DFT results

Q: What does PBEsol give for ordered W0.75Mo0.25Si2 (space group #123)?
A: The lowest zone-center optical phonon frequency (negative if imaginary) is 92.11 cm^-1, the e-ph resistivity at 300 K (I ∥ ab) is 14.37 micro-ohm cm, the c-axis electron-phonon resistivity at 300 K is 10.28 micro-ohm cm, the e-ph coupling constant is 0.091 and the electronic MFP λ_e (T = 300 K) is 40.34 nm.

Task: estimate the r²SCAN result for Sc2Al (space group #139).
Answer: D(E) averaged from about 0.2 eV below to about 0.2 eV above E_F 0.929 states/eV per atom, mean Fermi speed 2.901 10⁵ m/s, ħω_p (directional average) 3.526 eV, Drude plasma frequency for light polarized in the basal plane 3.698 eV, Drude plasma energy ħω_p along the c axis 3.152 eV and ρ_0λ averaged over transport directions 13.91 10⁻¹⁶ Ω m²

Q: What does PET-OMat-S (machine-learned potential) give for ZrTa7 (space group #123) (remark: without LO-TO splitting)?
A: The highest optical phonon frequency at Γ is 172 cm^-1.

Task: estimate the PBEsol result for TiNb2Ga (space group #123).
Answer: E_form -0.27 eV atom⁻¹

Q: What does PET-MAD-S 1.6 (machine-learned potential) give for ordered Mg0.875Hg0.125O (space group #47) (remark: without LO-TO splitting)?
A: The highest optical phonon frequency at Γ is 655 cm^-1.

Task: estimate the PBEsol result for AgAu2TlTiS4 (space group #111).
Answer: static dielectric constant κ 10.7

Task: estimate the HISS result for GeSi5C2 (space group Pmm2) (+3.6% uniaxial strain along [100], other dimensions held).
Answer: lowest zone-center optical phonon frequency (negative if imaginary) 121.0 cm^-1

Task: estimate the WC result for MgCd2Zn2Se5 (space group #44).
Answer: electron band mass 0.10 m₀

Q: What does LDA give for wurtzite magnesium telluride (-1.5% biaxial strain in the (0001) plane)?
A: The elastic strain energy is 2.985 meV per atom and the direction-averaged in-plane stress σ_ip (positive for tension) is -0.978 GPa.

Q: What does r²SCAN give for CaAg2SiS4 (space group I222)?
A: The density ρ is 4.029 g/cm3, the mean nearest-neighbour distance is 2.325 angstrom, the length of lattice vector a is 6.816 angstrom, the b is 7.022 angstrom, the cell length c is 7.099 angstrom and the ⟨d⟩ from the Ca site to its 8 NNs is 3.142 angstrom.

Q: What does r²SCAN-L give for Cu2HgGeS2Te2 (space group Fmm2) (+1.6% biaxial strain in the (010) plane)?
A: The D(E) averaged from about 0.2 eV below to about 0.2 eV above E_F is 0.142 states/eV per atom, the elastic strain energy is 3.894 meV per atom and the direction-averaged in-plane stress σ_ip (positive for tension) is 1.628 GPa.

Q: What does r²SCAN give for Ru4Ni3PdP4 (space group P-43m) (remark: doubtful)?
A: The D(E) averaged from about 0.4 eV below to about 0.4 eV above E_F is 0.509 states/eV per atom.

Q: What does PBEsol give for AgCuGa4 (space group #123)?
A: The D(E) averaged from about 0.2 eV below to about 0.2 eV above E_F is 0.294 states/eV per atom.

Task: estimate the SevenNet-l3i5 (machine-learned potential) result for CoMo3 (space group #71).
Answer: G_H 42.75 GPa, E_Hill 121.1 GPa, Poisson's ratio from the Hill-averaged bulk and shear moduli 0.416, longitudinal acoustic velocity (polycrystalline average) 5.508 km s⁻¹, transverse sound velocity v_t of the polycrystalline aggregate 2.087 km s⁻¹ and Debye temperature Θ_D from the average sound velocity 288.0 K

Task: estimate the SevenNet-l3i5 (machine-learned potential) result for Ti4InC2Se (space group P-6m2).
Answer: lowest zone-center optical phonon frequency (negative if imaginary) 60.24 cm^-1

Task: estimate the r²SCAN+rVV10 result for CaNiSn2Ge (space group I4mm).
Answer: volume per atom 21.4 Å³/atom

Task: estimate the r²SCAN result for Ti5CuAl4 (space group #123).
Answer: density ρ 4.362 g/cm3, mean nearest-neighbour distance 2.771 angstrom, length of lattice vector a 2.809 angstrom, cell length c 19.82 angstrom and average distance from the Ti site to its first coordination shell 2.939 angstrom

Task: estimate the r²SCAN result for BeMg3S4 (space group #121).
Answer: length of lattice vector a 5.483 angstrom, cell length c 10.84 angstrom, density ρ 2.142 g/cm3 and mean nearest-neighbour distance 2.260 angstrom

Q: What does PBEsol give for In4HfO8 (space group #12)?
A: The static dielectric constant κ is 13.8.

Task: estimate the MACE-MPA-0 (machine-learned potential) result for Cs2K2OI2 (space group #139).
Answer: volume per atom 41.2 Å³/atom

Q: What does HSE06+D3 give for boron monosulfide (space group #164) (on the lattice of BSe)?
A: The mean nearest-neighbour distance is 1.861 angstrom and the ⟨d⟩ from the S site to its 3 NNs is 2.027 angstrom.

Q: What does r²SCAN+D3(BJ) give for Na2BeS2 (space group Ibam)?
A: The mean clamped-ion dielectric constant is 3.709 and the zero-frequency electronic refractive index (directional average) is 1.926.

Q: What does MACE-MPA-0 (machine-learned potential) give for Nb4Rh4Bi3Sb (space group P-43m)?
A: The volume per atom is 21.0 Å³/atom.

As measured, Ge0.3Si0.7 (alloy, Fd-3m) has a highest zone-centre phonon of 499 cm⁻¹ (film, Raman).
Q: What does r²SCAN give for ordered Ge0.3Si0.7 (space group #160) (+1.5% biaxial strain in the (0001) plane) (remark: without LO-TO splitting)?
A: The highest optical phonon frequency at Γ is 495 cm^-1.

Task: estimate the r²SCAN result for AgCu7 (space group #225).
Answer: length of lattice vector a 7.316 angstrom, density ρ 9.375 g/cm3 and mean nearest-neighbour distance 2.587 angstrom

Q: What does PBEsol give for Ni3N (space group P6322) (-1.2% biaxial strain in the (10-10) plane) (remark: without LO-TO splitting)?
A: The highest optical phonon frequency at Γ is 647 cm^-1.

Task: estimate the r²SCAN result for Li3PTeSe3 (space group #8).
Answer: electron band mass 1.09 m₀

Task: estimate the r²SCAN result for Ge3Si (space group Pmma) (+1.5% biaxial strain in the (010) plane).
Answer: distance from silicon to the furthest atom in its first coordination sphere 2.439 angstrom and strain perpendicular to the (010) plane -0.567 %

Q: What does optB86b-vdW give for PN2F5 (space group P1) (remark: doubtful)?
A: The electron band mass is 2.44 m₀.

Q: What does r²SCAN+SOC give for SrCuTeF (space group P4/nmm) (-1.2% uniaxial strain along [100])?
A: The elastic strain energy is 0.826 meV per atom and the longitudinal stress in uniaxial tension (+) or compression (−) is -1.071 GPa.

Q: What does M06-SX give for ZrSnO4 (space group #109)?
A: The calculated direct gap E_g,dir is 4.726 eV.

Task: estimate the HLE16 result for NaCd2InSe2S2 (space group #42).
Answer: m_h* (harmonic average over directions) 0.853 m₀